Task: estimate the DFT (PBEsol) result for the (11-20) facet of Sb2InP3 [#187] (4.6-Å-thick slab).
Answer: mean distance to the nearest neighbour 2.567 Å, distance between the film's outermost nuclei 2.907 Å and shortest distance between two atoms 2.567 Å

Q: What does DFT (PBE) give for Bi on the Zr site in HZO [#115] (1-in-4 replacement)?
A: The lattice constant a is 3.641 Å, the lattice constant c is 5.318 Å, the mean distance from the doped site to its 4 nearest neighbours is 2.223 Å and the change in volume per atom is 3.182 %.

Task: estimate the hybrid DFT (HSE06) result for Cd3SSeTe [#44].
Answer: calculated band gap 1.3 eV

Task: estimate the DFT (r2SCAN) result for a neutral vacancy on the Ge sublattice in GeSi7 [#6] (cell size N_atoms = 32) (remark: doubtful).
Answer: net spin moment of the cell 2.003 μB

Q: What does DFT (PBE) give for Cd on the Ga site in AlGaO3 [#161] (1-in-8 replacement)?
A: The lattice constant a is 4.977 Å, the lattice constant c is 13.41 Å, the mean distance from the doped site to its 6 nearest neighbours is 2.232 Å and the change in volume per atom is 2.180 %.

Q: What does DFT (PBE) give for N on the O site (site 2 of 5) in GeSiO4 [#5] (x_N = 4.17%)?
A: The net spin moment of the cell is 1 μB and the largest spin moment on one atom is 0.277 μB.

Q: What does PET-OMAD-S (machine-learned potential) give for Ga3AlTa2Sc2Si4 [#5]?
A: The volume is 16 Å³ per atom.

Q: What does DFT (PBE) give for the (11-20) facet of GaIn2SbAs2 [#156] (4.4-Å-thick slab)?
A: The electron affinity is 3.7 eV.

Q: What does DFT (PBE) give for the (010) facet of Ni2LaNaO4 [#38] (9.1-Å-thick slab)?
A: The work function is 3.0 eV.

Q: What does HSE06@PBE give for In2AlP3 [Cc]?
A: The calculated band gap is 2.2 eV.

Q: What does DFT (PBEsol) give for Nb4Li3NaO12 [#5]?
A: The volume is 12 Å³ per atom.

Q: What does hybrid DFT (HSE06) give for BaSrZrTiO6 [F-43m] (remark: doubtful: it includes the strain energy of another functional's geometry)?
A: The energy of mixing from Ba2ZrTiO6 and Sr2ZrTiO6 in the Fm-3m structure is 3.992 meV/atom.

Task: estimate the r2SCAN+SOC result for the (001) facet of rock-salt thallium(I) bromide [#225] (6.8-Å-thick slab).
Answer: calculated band gap 3.2 eV
Measurements on bulk TlBr (Pm-3m) find a band gap of 2.63 eV (single crystal, luminescence excitation spectra).

Q: What does DFT (PBEsol) give for the (11-20) facet of alpha-germanium monotelluride (8.4-Å-thick slab) (remark: doubtful: it includes the strain energy of another functional's geometry)?
A: The surface energy is 0.4 J/m².

Task: estimate the DFT (PBE) result for the (11-20) facet of Cd3MgS2Te2 [#160] (8.7-Å-thick slab).
Answer: ionization energy 5.6 eV

Q: What does DFT (r2SCAN) give for the (11-20) facet of Zn3Hg2S4Se [#160] (4.0-Å-thick slab)?
A: The surface energy is 0.3 J/m².

Q: What does r2SCAN+rVV10 give for a sheet of H2NiO2 [P-3m1] (2 layers)?
A: The electron affinity is 0.9 eV.

Q: What does DFT (PBEsol) give for Ga2InP3 [#119]?
A: The calculated widest gap near the Fermi level is 1.149 eV and the calculated gap between filled and empty levels is 1.149 eV.

Q: What does DFT (PBE) give for the (11-20) facet of MoTaCN [#156] (7.3-Å-thick slab)?
A: The mean distance to the nearest neighbour is 2.092 Å, the distance between the film's outermost nuclei is 5.760 Å and the shortest distance between two atoms is 2.031 Å.

Q: What does DFT (r2SCAN) give for the (100) facet of MnLiAs [#129] (7.6-Å-thick slab) (remark: not the ground state; doubtful)?
A: The work function is 3.5 eV.

Task: estimate the MS2 result for zinc-blende SiGe [#216].
Answer: highest zone-centre vibration of the computed cell 429.7 cm⁻¹

Q: What does DFT (PBEsol) give for the (001) facet of fcc aluminum (10.0-Å-thick slab)?
A: The work function is 4.4 eV.
Measurements on it find a work function of 4.41 eV (fcc, (001) face).

Q: What does DFT (PBE) give for La2NP [#166] (+1% in-plane biaxial strain, (0001)-oriented (pseudocubic {111})) (remark: doubtful)?
A: The density of states within about 0.4 eV of the Fermi level is 0.151 states/eV per atom.

Q: What does DFT (LDA) give for the (010) surface of PtPdSi2 [Pmc21] (5.9 Å film)?
A: The density of states within about 0.2 eV of the Fermi level is 0.521 states/eV per atom.

Task: estimate the HSE06@PBE result for gallium sesquisulfide [#167].
Answer: calculated band gap 1.1 eV
In experiments on Ga2S3 (Cc), the band gap is 2.8 eV.

Task: estimate the DFT (r2SCAN) result for Nb2O5 [Cm].
Answer: formation energy -2.8 eV per atom
As measured, Nb2O5 (phase not stated) has a formation enthalpy of -463.2 kcal/mol (298 K).

Q: What does r2SCAN+rVV10 give for Si substituting for C in Zr2CSn MAX phase [P63/mmc] (1 in 8)?
A: The density of states within about 0.4 eV of the Fermi level is 0.380 states/eV per atom.

Q: What does PBE+D3(BJ) give for Te on the I site (site 3 of 4) in InAgI4 [#164] (1-in-24 replacement)?
A: The substitution energy is 0.4 eV.

Task: estimate the DFT (LDA) result for the (110) surface of Heusler Co2FeGe [Fm-3m] (4.0 Å film) (remark: doubtful: it includes the strain energy of another functional's geometry).
Answer: surface energy 2.3 J/m²

Q: What does DFT (LDA) give for the (010) facet of GaIn2AsP2 [#9] (12.3-Å-thick slab)?
A: The ionization energy is 5.2 eV.

Task: estimate the rev-vdW-DF2 result for ZnMg3I8 [#164].
Answer: hole mass (harmonic mean over directions) 0.614 m_e, shear modulus (Hill average) 10.16 GPa, Young's modulus (Hill average) 25.71 GPa, elastic constant C11 48.23 GPa, elastic constant C12 15.76 GPa and elastic constant C13 6.93 GPa

Q: What does AM05 give for the (001) surface of Au2Ni3Sn2 [C2/m] (5.0 Å film)?
A: The density of states within about 0.2 eV of the Fermi level is 0.625 states/eV per atom.